Simulation summary

Q: What does DFT (LDA) give for orthorhombic CaCdAsBr (Pmm2) (remark: doubtful)?
A: The hole eff. mass (directional harmonic avg.) is 1.664 m₀.

Task: estimate the rev-vdW-DF2 result for a nanosheet of Bi2PCl2I.
Answer: electron affinity (EA) 3.93 eV

Task: estimate the DFT-r2SCAN result for rhombohedral Na2TaNbO6 (R3) (+2% biaxial strain in the (0001) plane).
Answer: cell volume per atom 12.2 Å3/atom

Task: estimate the PBEsol+D3 result for a sheet of CdBr2 (remark: without LO-TO splitting).
Answer: highest-frequency Γ mode without LO–TO splitting 193 cm-1

Q: What does DFT-PBE give for trigonal Se (P3_121) (remark: doubtful: it relaxed to a cell whose proportions differ from the given one's by over 8%)?
A: The bulk modulus is 10 GPa.
When it is measured, the bulk modulus is 9.1 GPa (hexagonal, 298 K).

Q: What does MACE-MPA-0 (machine-learned potential) give for face-centered cubic Er (-1.6% uniaxial strain along [001])?
A: The cell volume per atom is 30.6 Å3/atom.
Experiment gives unstrained Er (P63/mmc) a volume of 30.50 Å³/atom (43 K, diffraction).

Task: estimate the Tersoff (force field) result for 4H-Ge (+1.5% biaxial strain in the (10-10) plane).
Answer: cell volume per atom 23.2 Å3/atom
In the lab, unstrained Ge (Fd-3m) shows a volume of 22.63 Å³/atom (298 K, diffraction).

Task: estimate the DFT-r2SCAN result for orthorhombic Na2Ni2Si2O7 (Ama2).
Answer: net magnetization 0.31 μB per atom

Task: estimate the PBEsol0 result for rhombohedral ZnGeN2 (R3m) (-0.8% biaxial strain in the (0001) plane).
Answer: computed lowest direct bandgap 1.244 eV
Experimentally, unstrained ZnGeN2 (Pna21) has a band gap of 3.2 eV (powder, diffuse reflectance at room temperature).

Task: estimate the PBE0@PBE result for orthorhombic BiPO4 (Cmcm).
Answer: computed lowest direct bandgap 6.259 eV

Q: What does DFT-PBE give for a nanosheet of ZrPI?
A: The hole eff. mass (directional harmonic avg.) is 0.337 m₀.

Task: estimate the PBE+D3(BJ) result for monoclinic BiSbTe3 (Cm) (at 2 GPa).
Answer: cell volume per atom 30.1 Å3/atom

Q: What does DFT-PBEsol give for orthorhombic SiGe (Pmma) (+3.6% shear strain between [010] and [100])?
A: The lowest Γ-point phonon frequency excluding acoustic modes (imaginary reported as negative) is 92.28 cm-1.

Q: What does DFT-PBE give for cubic CsPbF3 (Pm-3m) (+1.5% biaxial strain in the (001) plane, other dimensions held)?
A: The average nearest-neighbor distance ⟨d_NN⟩ is 2.673 angstrom, the shortest center-to-vertex distance in the Cs coordination polyhedron is 3.491 angstrom and the longest Cs–neighbour distance in the first coordination sphere is 3.517 angstrom.

Q: What does DFT-r2SCAN give for B2 RuZr?
A: The cell volume per atom is 17.3 Å3/atom.
In experiments on it, the volume is 17.16 Å³/atom (diffraction).

Task: estimate the DFT-r2SCAN result for trigonal PbGe2C (P3m1) (at 2 GPa).
Answer: electronic density of states near the Fermi level (within about 0.2 eV) 0.449 states/eV per atom

Q: What does DFT-PBEsol give for monoclinic HfTiN2 (C2/m) (+3% biaxial strain in the (100) plane)?
A: The unit-cell parameter a is 10.01 angstrom, the unit-cell parameter b is 3.182 angstrom, the c-axis lattice parameter is 5.526 angstrom, the volumetric mass density is 9.757 g cm⁻³, the average nearest-neighbor distance ⟨d_NN⟩ is 2.157 angstrom and the shortest center-to-vertex distance in the Ti coordination polyhedron is 2.136 angstrom.

Task: estimate the DFT-HSE06 result for a nanosheet of BiSbSe3.
Answer: computed lowest direct bandgap 1.507 eV

Task: estimate the DFT-PBE result for a sheet of PbCl2.
Answer: average nearest-neighbor distance ⟨d_NN⟩ 2.939 angstrom, thickness t measured between outermost atomic centres 2.982 angstrom, unit-cell parameter a 4.386 angstrom and ⟨d⟩ from the Cl site to its 3 NNs 2.939 angstrom

Task: estimate the DFT-PBEsol result for monoclinic CaZrNi4Ge4 (C2/m).
Answer: electronic density of states near the Fermi level (within about 0.2 eV) 0.705 states/eV per atom

Task: estimate the DFT-PBEsol result for BeCuO2 (I-42d).
Answer: computed band gap E_g 0.00 eV

Q: What does GFN1-xTB (tight binding) give for orthorhombic TaWMo2Se8 (Pmm2)?
A: The cell volume per atom is 19.1 Å3/atom.

Q: What does PET-OMat-S (machine-learned potential) give for trigonal GeTaCSn (P3m1)?
A: The E_f is 0.63 eV atom⁻¹.

Q: What does DFT-r2SCAN give for α-BiFeO3?
A: The largest local magnetic moment (spin contribution) is 3.761 Bohr magnetons.
As measured, BiFeO3 (R3c) has an ordered moment of 3.75 μB (R3c, for Fe).